Calculated properties

| Crystal | Space group | System | Theory | Remark | Result | experiment |
|---|---|---|---|---|---|---|
| GaAlN2 | Cm | +1% uniaxial strain along [010], other dimensions held | LDA | - | calculated min. direct gap 3.043 eV | - |
| W3MoS8 | Imm2 | -1% biaxial strain in the (010) plane | GFN1-xTB (tight binding) | - | orientationally averaged effective hole mass (harmonic average) 0.781 m₀; ΔE vs. the undeformed cell 2.447 meV/atom; mean biaxial stress (tension positive) -2.334 GPa | - |
| trigonal TiMoSSe3 | P3m1 | on the lattice of WMoSSe3 | PBE+D3(BJ) | - | mean nearest-neighbour distance 2.483 angstrom; ⟨d⟩ from the Ti site to its 6 NNs 2.518 angstrom | - |
| monoclinic HfSSe | C2/m | +1.5% shear strain between [010] and [001] | PET-OMAD-S+D3(BJ) (machine-learned potential) | without LO-TO splitting | ω_max(Γ) 307 cm⁻¹ | - |
| w-BN | P63mc | +2.4% uniaxial strain along [1-100] | revPBE | - | volume 6.1 Å3/atom | unstrained BN (F-43m): volume 5.91 Å³/atom (diffraction) |
| tetragonal Sr2TiNbO6 | P4/mmm | - | PBEsol | - | ΔE_f -3.11 eV per atom | - |
| cubic SrMgFeH6 | F-43m | - | PBEsol | doubtful; without LO-TO splitting | ω_max(Γ) 1758 cm⁻¹ | - |
| cubic HfO2 | Fm-3m | - | revPBE | doubtful: it includes the strain energy of another functional's geometry | ΔE_f -3.21 eV per atom | HfO2 (phase not stated): formation enthalpy -1120 kJ/mol, or -3.87 eV/atom (298 K) |